First-principles data

crystal & symmetry & method & volume [Å³/atom] & observed \\
\hline
TlBe2(BO3)F2 & R32 & DFT-r2SCAN & 12.4 & volume = 12.60 Å³/atom (293 K, diffraction) \\
La7AgMn8O24 & Pm-3m & r2SCAN+U & 11.7 & - \\
AgCd2GaO4 & I-42m & DFT-r2SCAN & 14.8 & - \\
wurtz-kesterite Li$_2$ZnSnS$_4$ & - & DFT-r2SCAN & 21.4 & - \\